First-principles data

Within revPBE, rock-salt ErSb (space group Fm-3m) is found to have an electronic density of states near the Fermi level (within about 0.2 eV) of 8.351 states/eV per atom, a mean Fermi velocity ⟨v_F⟩ of 0.432 10⁵ m/s, a degree of spin polarisation around E_F of -94.53 % and a largest local magnetic moment (spin contribution) of 2.530 μ_B. In the lab, it shows an ordered moment of 7 μB (for Er).

Within PBE+D3(BJ), MoS2Te2V (space group P-6m2) is found to have a lattice constant a of 3.270 angstrom, a unit-cell parameter c of 12.95 angstrom, a D_calc of 6.455 g/cm³ and an average nearest-neighbor distance of 2.544 angstrom.

H2MoO6Si (space group R-3) was studied in DFT-PBE, where its calculated energy gap equals 1.30 eV.

alpha-AlLiO2 (uniaxial [1-100] strain of +2.4%) was studied in HSE06@PBE, where its calculated minimum direct band gap equals 7.741 eV.

Al2SSe (space group P-6m2) was studied in PBE+D3(BJ), where its formation energy equals -0.78 eV atom⁻¹.

β-N4Si3 (space group P6_3/m) (+3% [0001] uniaxial strain, lateral dimensions fixed) was studied in DFT-PBEsol, where its average nearest-neighbor distance equals 1.745 angstrom, its minimum first-shell distance around Si equals 1.741 angstrom and its longest Si–neighbour distance in the first coordination sphere equals 1.767 angstrom.

tetragonal BaO3Pb (space group I4/mcm) was studied in DFT-PBE, where its relative energy vs. the Imma polymorph equals 4.09 meV atom⁻¹.

Ga2InN4Sc (space group R3m) was studied in PET-MAD-S 1.6+D3(BJ) (machine-learned potential), where its volume per atom equals 10.5 A^3/atom.

Within HSE06@PBE, GeO4Si (space group C2) is found to have a calculated minimum direct band gap of 6.122 eV.

Within RPBE, CdGa2SiO6 (space group P-6m2) is found to have an electronic density of states near the Fermi level (within about 0.2 eV) of 0.056 states/eV per atom.

Nb2S2SeTe (space group P3m1) was studied in rev-vdW-DF2, where its D_calc equals 5.825 g/cm³, its average nearest-neighbor distance equals 2.550 angstrom, its lattice constant a equals 3.450 angstrom, its unit-cell parameter c equals 12.63 angstrom and its average of the 6 shortest interatomic distances from the Nb site equals 2.594 angstrom.

Within DFT-PBE, orthorhombic perovskite BaO3Ti (uniaxial [100] strain of -1.6%) is found to have a volume per atom of 13.6 A^3/atom. Experimentally, unstrained BaO3Ti (Amm2) has a volume of 12.85 Å³/atom (diffraction).

Within DFT-PBEsol, C2HfTi (space group P4/mmm) is found to have a volume per atom of 11.2 A^3/atom.

Within DFT-PBE, O4ScTa (space group Cmmm) (under biaxial strain of -2.4% in the (001) plane) is found to have a lowest ω_opt(Γ) (< 0 if imaginary) of -71.27 cm⁻¹ and a mean electronic dielectric constant ε_∞ of 5.322.

HfRh3 (space group Pm-3m) was studied in DFT (LDA), where its electronic density of states near the Fermi level (within about 0.2 eV) equals 0.903 states/eV per atom and its mean Fermi velocity ⟨v_F⟩ equals 4.242 10⁵ m/s.

MgO4Zn3 (space group P3m1) (under biaxial strain of +2% in the (0001) plane) was studied in DFT (r2SCAN), where its volume per atom equals 12.1 A^3/atom.